Calculated properties

At the DFT (r2SCAN) level, orthorhombic Ag$_{3}$Al$_{5}$ in Pmmm shows a volume of 17 Å³/atom.
At the SOGGA level, hexagonal AlMg$_{2}$Zn in P6$_{3}$/mmc shows a volume of 19 Å³/atom.
According to PET-OMat-S (machine-learned potential), trigonal C$_{6}$Si$_{3}$Ti$_{2}$V in P3m1 has a volume of 12 Å³/atom.
According to GFN1-xTB (tight binding), tetragonal Cu$_{8}$Ru in I4/mmm has a volume of 14 Å³/atom.
According to HSE06+D3, monoclinic AlAsSe in P2$_{1}$/m has a volume of 27 Å³/atom.
At the hybrid DFT (HSE06) level, orthorhombic perovskite magnesium titanate in Pnma shows a volume of 10 Å³/atom. When MgTiO3 (R-3) is measured, the volume is 10.25 Å³/atom (diffraction).
According to rev-vdW-DF2, rhombohedral TaS$_{2}$ (tantalum disulfide) in R$\bar{3}$m (-2% uniaxial strain along [0001]) has a volume of 19 Å³/atom. Measurements on unstrained TaS2 (Fmm2) find a volume of 35.06 Å³/atom (diffraction).
At the MACE-MPA-0 (machine-learned potential) level, inverse Heusler AlCoMn$_{2}$ shows a volume of 12 Å³/atom.
According to optB88-vdW, tetragonal Hf$_{3}$O$_{8}$Zr in P$\bar{4}$m2 (-1% biaxial strain in the (110) plane) has a volume of 11 Å³/atom.
According to DFT (PBEsol), cubic Mg$_{6}$O$_{8}$Ti in Fm$\bar{3}$m (-1% uniaxial strain along [001]) has a volume of 10 Å³/atom.
According to PET-OMAD-S+D3(BJ) (machine-learned potential), triclinic C$_{34}$H$_{44}$ in P$\bar{1}$ (at 1.5 GPa) has a volume of 7 Å³/atom. As measured, C34H44 (P-1) at ambient pressure has a volume of 8.63 Å³/atom (223 K, diffraction).
According to SevenNet-l3i5 (machine-learned potential), PdAuSn2 in P-3m1 (at 2 GPa) has a volume of 22 Å³/atom.
According to DFT (PBEsol), tetragonal CdNi$_{3}$ in I4/mmm has a volume of 12 Å³/atom.
At the DFT (PBEsol) level, tetragonal BiO$_{2}$Y$_{2}$ in I4/mmm (at 7.5 GPa) shows a volume of 18 Å³/atom.
According to DFT (r2SCAN), tetragonal Cr$_{2}$LaSi$_{2}$ in I4/mmm (+1.6% uniaxial strain along [110]) has a volume of 19 Å³/atom.
According to CHGNet 0.3.0 (machine-learned potential), tetragonal AgO$_{4}$VZn in I$\bar{4}$ has a volume of 16 Å³/atom.
According to DFT (r2SCAN), tetragonal Ca$_{2}$MoO$_{4}$ in I4/mmm has a volume of 13 Å³/atom.
According to vdW-DF, monoclinic Ag$_{2}$MgS$_{2}$ in P2$_{1}$/c has a volume of 22 Å³/atom.
According to MACE-MPA-0 (machine-learned potential), tetragonal Al$_{3}$CuP$_{2}$Se$_{2}$ in P$\bar{4}$m2 has a volume of 22 Å³/atom.
According to PET-OMat-S+D3(BJ) (machine-learned potential), monoclinic F$_{6}$GaH$_{6}$InN$_{2}$ in Cm has a volume of 10 Å³/atom.
According to PET-OMat-S (machine-learned potential), monoclinic Ca$_{2}$S$_{6}$SnZr in P2$_{1}$/c has a volume of 23 Å³/atom.
According to MACE-MPA-0 (machine-learned potential), triclinic Mo$_{2}$N$_{4}$Na$_{8}$O$_{3}$S in P1 (at 7.5 GPa) has a volume of 15 Å³/atom.
According to HSE06+D3, monoclinic C$_{2}$H$_{6}$Zn in P2$_{1}$/c (at 8 GPa) has a volume of 7 Å³/atom.
At the r2SCAN+rVV10 level, tetragonal Al$_{2}$CoPt$_{2}$ in I4/mmm shows a volume of 14 Å³/atom.